{"formula": "GeSe2", "case": "sheet, two layers, parallel, Se over Se", "xc": "GGA-PBE", "calculated band gap [eV]": 0.0}
{"formula": "wurtzite AlAs", "sg": "P63mc", "xc": "GLLB-SC", "calculated band gap [eV]": 2.9, "observed": "AlAs (F-43m): band gap 2.23 eV (4 K)"}
{"formula": "B1 LiCl", "xc": "WC", "calculated band gap [eV]": 6.3, "observed": "band gap 9.5 eV (NaCl structure, approximate value)"}
{"formula": "ZnInPS", "sg": "R3m, #160", "xc": "BLYP", "calculated band gap [eV]": 0.5}
{"formula": "MoSe2", "case": "nanosheet, bilayer, 180° twist, Se on top of Se", "xc": "HSE", "calculated band gap [eV]": 2.0}
{"formula": "Cu4TiS4", "sg": "I-42m, #121", "xc": "r2SCANh", "calculated band gap [eV]": 2.3}
{"formula": "InGaSTe", "case": "nanosheet", "xc": "r2SCAN+D3(BJ)-ATM", "calculated band gap [eV]": 2.1}
{"formula": "Cd2AsBr", "case": "nanosheet, bilayer, 180° twist, Cd on top of Cd", "xc": "PBE+D3(BJ)", "calculated band gap [eV]": 0.0}
{"formula": "MoWSi2C4", "sg": "P3m1, #156", "case": "superlattice with a 1 + 1 repeat", "xc": "GGA-PBEsol", "calculated band gap [eV]": 0.0}
{"formula": "hexagonal Na3Bi", "sg": "P63/mmc", "xc": "GGA-PBEsol", "calculated band gap [eV]": 0.0, "observed": "Na3Bi (P63/mmc): band gap 0.3 eV (film, 2 layers, 5 K, scanning tunnelling spectroscopy)"}
{"formula": "SnS2", "case": "nanosheet, bilayer, 180° twist, S on top of S", "xc": "r2SCAN+D3(BJ)", "calculated band gap [eV]": 1.9}
{"formula": "ZrSnSe4", "sg": "P3m1, #156", "xc": "GW (G0W0@PBE)", "calculated band gap [eV]": 0.9}
{"formula": "LaLuY2O6", "sg": "P3m1, #156", "case": "superlattice with a 1 + 1 repeat", "xc": "GGA-PBE", "calculated band gap [eV]": 4.0}
{"formula": "Pt2NiPdGe2Si2", "sg": "Pm", "case": "1 + 1 superlattice", "xc": "r²SCAN", "calculated band gap [eV]": 0.0}
{"formula": "La2ScAlO6", "sg": "P4/mmm, #123", "case": "superlattice with a 2 + 2 repeat", "xc": "r²SCAN", "calculated band gap [eV]": 3.4}
{"formula": "SbAsS2I2", "sg": "P2_1/m, #11", "case": "superlattice with a 4 + 4 repeat", "xc": "rev-vdW-DF2", "calculated band gap [eV]": 1.3}
{"formula": "WSeTe", "case": "sheet, two layers, turned 180°, Te over W", "xc": "HSE", "calculated band gap [eV]": 1.2}
{"formula": "GaAlO3", "sg": "Cm, #8", "xc": "HSE06@PBE", "calculated band gap [eV]": 5.1, "observed": "GaAlO3 (alloy, R-3c): band gap 6.45 eV (film, XPS energy-loss onset)"}
{"formula": "LiGaSeS", "sg": "P2/m, #10", "case": "superlattice with a 1 + 1 repeat", "xc": "PBE+D3", "calculated band gap [eV]": 0.8}
{"formula": "SnSSe", "case": "nanosheet, bilayer, parallel stacking, Se over S", "xc": "GLLB-SC", "calculated band gap [eV]": 1.5}
{"formula": "CdInAlS4", "case": "sheet, two layers, turned 180°, S over S", "xc": "HSE06@PBE", "calculated band gap [eV]": 1.9}
{"formula": "FeCoPdNi", "sg": "Pmmm, #47", "xc": "r2SCAN+rVV10", "calculated band gap [eV]": 0.0}
{"formula": "Al2SeS", "case": "nanosheet, bilayer, parallel stacking, Se over Al", "xc": "BLYP+D3", "calculated band gap [eV]": 1.9}
{"formula": "HfZrGeSiO8", "sg": "I-4", "case": "1 + 1 superlattice", "xc": "GGA-PBEsol", "calculated band gap [eV]": 4.3}
{"formula": "Sc2TaNbO8", "sg": "Pmmm, #47", "case": "superlattice with a 1 + 1 repeat", "xc": "r²SCAN", "calculated band gap [eV]": 2.6}
{"formula": "Ga3AlP2SbAs", "sg": "Cm, #8", "case": "superlattice with a 3 + 3 repeat", "xc": "r²SCAN", "calculated band gap [eV]": 0.5}
{"formula": "TaNbS2Se2", "sg": "P3m1, #156", "case": "superlattice with a 2 + 2 repeat", "xc": "optB88-vdW", "calculated band gap [eV]": 0.0}
{"formula": "HfZrS2TeSe", "sg": "Pm, #6", "case": "superlattice with a 1 + 1 repeat", "xc": "GGA-PBE", "calculated band gap [eV]": 0.0}
{"formula": "PdAu", "sg": "P-6m2", "xc": "LDA", "calculated band gap [eV]": 0.0}
{"formula": "SrSeS", "sg": "Cmme, #67", "case": "superlattice with a 2 + 2 repeat", "xc": "r²SCAN", "calculated band gap [eV]": 1.3}
{"formula": "SiGe", "sg": "I-4m2", "case": "3 + 3 superlattice", "xc": "HSE", "calculated band gap [eV]": 1.1, "observed": "Si0.5Ge0.5 (alloy, amorphous): optical gap 1.43 eV (film, hydrogenated a-Si,Ge:H, about 50 at.% Ge, magnetron sputtered, Tauc plot)"}
{"formula": "HgMgSe2", "sg": "P63mc", "xc": "r²SCAN", "remark": "doubtful", "calculated band gap [eV]": 0.6}